[RPBE] LiMnO2 (Fddd): maximum local spin moment = 3.388 μ_B; vs measured: LiMnO2 (Pmmn): ordered moment = 3.69 μB (for Mn, 11 K, neutron powder diffraction)
[GGA-PBEsol] InCrV2O8 (C2/m), -3% biaxial strain in the (001) plane: maximum local spin moment = 2.622 μ_B, strain energy = 14.35 meV atom⁻¹, mean in-plane stress (negative in compression) = -5.872 GPa